DFT results

compound	symmetry	case	theory	remark	top optical phonon [cm-1]	observed
B2AlP2As	P3m1, No. 156	-	PET-MAD-S 1.6 (machine-learned potential)	without LO-TO splitting	746	-
monoclinic KO3Cl	P21/m	-	r²SCAN+D4	without LO-TO splitting	992	highest zone-centre phonon 982 cm⁻¹ (Raman)
Ag2Cu7Sn3	P3m1, No. 156	-	MACE-MPA-0 (machine-learned potential)	without LO-TO splitting	177	-
zinc-blende CdO	-	-	PBE	without LO-TO splitting	312	CdO (rocksalt, Fm-3m): highest zone-centre phonon 262 cm⁻¹ (infrared measurements)
LaLuTa2O8	C2, No. 5	-	MACE-MPA-0+D3(BJ) (machine-learned potential)	without LO-TO splitting	794	-
wurtzite BAs	-	ε_biax = +2.4% in the (0001) plane, all other strains zero	PBEsol	without LO-TO splitting	681	unstrained BAs (zinc blende, F-43m): highest zone-centre phonon 698 cm⁻¹ (single crystal, 294 K, Raman spectroscopy)
ordered Li3OCl0.5Br0.5	P4/mmm, No. 123	under biaxial strain of -1% in the (001) plane	PBEsol	without LO-TO splitting	554	-
Y2GeSiO7	Cm, No. 8	-	PBE	without LO-TO splitting	989	-
Pt6ZnSn	P4/mmm	-	PET-OMat-S (machine-learned potential)	without LO-TO splitting	179	-
ZnTaO3	Pm-3m, No. 221	-	PBE	without LO-TO splitting	520	-
InAuS	Cmme, No. 67	-	SevenNet-0 (machine-learned potential)	without LO-TO splitting	335	-
EuVO2S	P4/mmm, No. 123	-	MACE-MPA-0 (machine-learned potential)	without LO-TO splitting	427	-
GaP	R-3m, No. 166	-	PBE	without LO-TO splitting	446	GaP (zinc blende, F-43m): highest zone-centre phonon 367.3 cm⁻¹ (300 K, Raman scattering)
CoNiSi2	P4/mmm	-	GFN1-xTB (tight binding)	without LO-TO splitting	315	-
rock-salt PbS	-	under biaxial strain of +2.25% in the (001) plane	MS2	without LO-TO splitting	62	unstrained PbS (Fm-3m): highest zone-centre phonon 65 cm⁻¹ (at 300 K)
MnAl	Pm-3m, No. 221	-	PET-OMat-S (machine-learned potential)	without LO-TO splitting	342	-
wurtzite BP	P63mc	+1% biaxial strain in the (0001) plane	SCAN	without LO-TO splitting	807	unstrained BP (zinc blende, F-43m): highest zone-centre phonon 794 cm⁻¹ (300 K, Raman scattering)
B2NP	R3m, No. 160	under biaxial strain of +2% in the (0001) plane	PBE	without LO-TO splitting	957	-
rhombohedral Sb	R-3m	+3.6% biaxial strain in the (0001) plane	PET-OMat-S (machine-learned potential)	without LO-TO splitting	144	unstrained Sb (A7 (Sb-I), R-3m): highest zone-centre phonon 149.8 cm⁻¹ (300 K, Raman spectroscopy)
rock-salt VN	Fm-3m, No. 225	-	PBEsol	without LO-TO splitting	391	-
Mn3PtCo2Sb3	P3m1	-	PET-OMat-S (machine-learned potential)	without LO-TO splitting	238	-
ordered In0.5Ga0.5Sb	P3m1, No. 156	ε_biax = -3% in the (0001) plane, all other strains zero	PET-OMat-S (machine-learned potential)	without LO-TO splitting	205	-
ordered Cd0.5Zn0.5S0.875Se0.125	P3m1, No. 156	-	PET-OMat-S (machine-learned potential)	without LO-TO splitting	317	-
Ruddlesden-Popper Sr2SnO4	I4/mmm	-2.4% biaxial strain in the (100) plane	rigid-ion Morse (force field)	without LO-TO splitting	844	-